Simulation summary

According to PET-MAD-S 1.6 (machine-learned potential), ordered Sn0.25Si0.125Ge0.625 (Cm) has a volume per atom of 25.3 Å3/atom.
At the SCAN level, AgGa3As2Se2 (P-4m2) (+2.4% biaxial strain in the (110) plane) shows a volume per atom of 24.2 Å3/atom.
According to DFT-PBEsol, MgRaPH (P3m1) (biaxially strained by -0.5% in the (0001) plane) has a theoretical direct gap Eg,dir of 2.270 eV.
At the DFT (r2SCAN) level, ZnRh2TiLa (I-4m2) shows a lowest optical-branch frequency at the BZ center (negative for an imaginary mode) of 86.87 cm⁻¹.
At the hybrid DFT (HSE06) level, CuSrSeF (P4/nmm) shows a theoretical bandgap energy of 2.51 eV. Experimentally, CuSrSeF (P4/nmm) has a band gap of 2.8 eV (film, UV-vis-NIR optical transmission).
According to DFT (r2SCAN), V2Os3 (I4/mmm) has a theoretical bandgap energy of 0.00 eV.
At the DFT-PBEsol level, GaIn4P2As3 (Imm2) (+3% biaxial strain in the (001) plane) shows an E(ε) − E(0) of 11.40 meV atom⁻¹ and a ⟨σ∥⟩ (tension positive) of 2.277 GPa.
According to DFT-PBEsol, Cu2Ta2Si2AsP (P4mm) (in the unit cell of Zr2Cu2Si2AsP) has a phonon resistivity ρph perpendicular to c at T = 300 K of 31.23 uOhm cm, a c-axis resistivity due to electron-phonon scattering at 300 K of 55.43 uOhm cm, an electron-phonon coupling constant λ of 0.451 and a mean free path le of conduction electrons at 300 K of 4.890 nm.
At the DFT (r2SCAN) level, Lu3Sb2S (P-3m1) (in the unit cell of Sc3Sb2S) shows an electron-phonon resistivity at 300 K of 28.5 uOhm cm.
At the DFT-PBEsol level, TiCaF6 (Fm-3m) shows a lowest optical-branch frequency at the BZ center (negative for an imaginary mode) of 21.27 cm⁻¹, an orientationally averaged electronic relative permittivity εr,∞ of 2.154, a static refractive index n(0) averaged over directions of 1.468 and a signed birefringence (nε − nω) of 0.000.
According to hybrid DFT (HSE06), In2C3N6 (C2/m) (under uniaxial strain of -3% in the [100] direction) has a volume per atom of 11.6 Å3/atom.
At the HISS+SOC level, Ba2RbO6At (R-3) shows an effective mass of electrons of 0.70 m_e.